DFT results

ThAu [Cmcm, orthorhombic], +0.5% equibiaxial strain in (001)
functional: r²SCAN
mean atomic volume: 26.2 A^3/atom

ordered Zr0.25Hf0.75Si [Pmm2, orthorhombic]
functional: PET-OMat-S (machine-learned potential)
mean atomic volume: 17.9 A^3/atom

Sn6SSe5 [Amm2, orthorhombic], -2% equibiaxial strain in (001)
functional: rev-vdW-DF2
mean atomic volume: 25.5 A^3/atom

PdNi7Si8 [Cm]
functional: r²SCAN
mean atomic volume: 12.3 A^3/atom

ZnSnO2 [P4mm, tetragonal], 6 GPa
functional: vdW-DF-cx
mean atomic volume: 14.1 A^3/atom

Ba2ZrTiO6 [P4/mmm, tetragonal], -1.5% equibiaxial strain in (001)
functional: rigid-ion Morse (force field)
mean atomic volume: 13.6 A^3/atom

Mg2Cd [Fm-3m, cubic]
functional: GGA-PBEsol
mean atomic volume: 24.6 A^3/atom

HfZr3O8 [Pmm2], -1% biaxial strain in the (100) plane
functional: PET-OMat-S (machine-learned potential)
mean atomic volume: 11.3 A^3/atom

ZrTeSe [P3m1, trigonal]
functional: DFT-LDA
mean atomic volume: 25.7 A^3/atom

tetragonal BaTiO3 [P4mm], -2% uniaxial strain along [100]
functional: rigid-ion Morse (force field)
remark: doubtful
mean atomic volume: 12.8 A^3/atom
experimental value: unstrained BaTiO3 (P4mm): volume 12.81 Å³/atom (298 K, diffraction)

ordered Ge0.5Si1.5C3 [Cm, monoclinic], -2.4% equibiaxial strain in (010)
functional: r²SCAN
mean atomic volume: 9.5 A^3/atom

Fe6SnAs [P-6m2, hexagonal], -3% equibiaxial strain in (0001)
functional: CHGNet 0.3.0 (machine-learned potential)
mean atomic volume: 12.6 A^3/atom

Li2NiIn [F-43m, cubic]
functional: r²SCAN
mean atomic volume: 14.6 A^3/atom

H-LaBO3, uniaxial strain ∥ [001]: +1%
functional: PET-MAD-S 1.6 (machine-learned potential)
mean atomic volume: 12.9 A^3/atom
experimental value: unstrained LaBO3 (P21/m): volume 12.86 Å³/atom (diffraction)

Zr3SiO8 [P-43m, cubic], uniaxial strain ∥ [110]: +2.4%
functional: r²SCAN
mean atomic volume: 10.7 A^3/atom

TiPtS4 [P3m1]
functional: MACE-MPA-0+D3(BJ) (machine-learned potential)
mean atomic volume: 19.1 A^3/atom